First-principles data

HSE06@PBE gives a sheet of HfS3 (P21/m) (1 layer) a calculated E$_g$ of 2.03 eV. Experiment gives bulk HfS3 (ZrSe3 type, P21/m) an optical gap of 2.8 eV (optical absorption). PBE+D3(BJ) gives a sheet of NbMoReS6 (Cm) (1 layer) a calculated E$_g$ of 1.25 eV. LDA gives a (100)-oriented film of AlCuAg (approximately 8 Å thick, with Ir on the outermost Ag sites) a calculated E$_g$ of 0.00 eV. PBE+D3(BJ) predicts that an atomically thin sheet of CuTeBr (#70) (2L) has a calculated E$_g$ of 0.93 eV. In the lab, bulk CuTeBr (I41/amd) shows an optical gap of 1.4 eV (single crystal, 298 K, spectral reflectance). PBE predicts that the (110) surface of HfCo2Si (P4/mmm) (5.9 Å film) has a calculated E$_g$ of 0.00 eV. revPBE gives CuIn2PS2 (I-4m2) a calculated E$_g$ of 0.00 eV. PBE predicts that Li$_2$GeSe$_3$ (#9) has a calculated E$_g$ of 1.58 eV. PBE predicts that the (0001) surface of rhombohedral SnCdO$_3$ (thickness t = 20.0 Å) has a calculated E$_g$ of 1.42 eV. Measurements on bulk SnCdO3 (ilmenite, R-3) find a band gap of 3.07 eV. r2SCAN gives ordered Sn$_{0.25}$Si$_{0.75}$O$_2$ (#47) a calculated E$_g$ of 3.88 eV. B3LYP gives HfZrTi2O8 (Cm) a calculated E$_g$ of 4.54 eV. PBEsol gives the (010) surface of SnGeSb$_2$Te$_5$ (#8) (thickness t = 9.3 Å) a calculated E$_g$ of 0.00 eV. PBE gives the (001) surface of MnSe (Fm-3m) (7.9 Å film) (remark: not the ground state) a calculated E$_g$ of 0.00 eV. As measured, bulk MnSe (NaCl type, Fm-3m) has a band gap of 2.5 eV. HSE06@PBE predicts that NaCl-type AgCl has a calculated E$_g$ of 2.35 eV. In the lab, it shows a band gap of 3.3 eV (face-centred cubic). PBEsol gives ordered Mg$_{0.75}$Zn$_{0.25}$Se$_{0.5}$S$_{0.5}$ (#8) a calculated E$_g$ of 2.23 eV. HSE06@PBE gives Cs3KBr4 (Im-3m) a calculated E$_g$ of 4.99 eV. HSE06@PBE gives the (110) surface of AlN (F-43m) (9.3 Å film) a calculated E$_g$ of 3.92 eV. Measurements on bulk AlN (zincblende, F-43m) find a band gap of 5.4 eV (indirect). r2SCAN predicts that an atomically thin sheet of SnVSe$_4$ (#12) (2L) has a calculated E$_g$ of 0.00 eV. PBEsol predicts that the (001) surface of Al$_9$Pt$_2$ (#14) (thickness t = 4.4 Å) has a calculated E$_g$ of 0.00 eV. HSEsol predicts that ordered Sn$_{0.25}$Si$_{0.75}$ (#160) has a calculated E$_g$ of 0.60 eV. PBE predicts that the (11-20) surface of Cd2SeTe (P3m1) (9.1 Å film) has a calculated E$_g$ of 1.48 eV. HSE06@PBE gives the (10-10) surface of hexagonal CdS (thickness t = 3.6 Å) a calculated E$_g$ of 2.88 eV. Measurements on bulk CdS (P63mc) find a band gap of 2.4 eV (bulk). PBEsol gives the (100) surface of W$_3$GeSi$_5$ (#42) (thickness t = 9.1 Å) a calculated E$_g$ of 0.00 eV. HSE06@PBE gives the (110) surface of SnCs$_2$Br$_2$I$_4$ (#44) (thickness t = 13.7 Å) a calculated E$_g$ of 1.49 eV. When SnCs2Br2I4 (alloy, Fm-3m) is measured, the optical gap is 1.4 eV (film, UV-vis-NIR absorption edge). HSE06@PBE predicts that GeO (#129) has a calculated E$_g$ of 1.52 eV.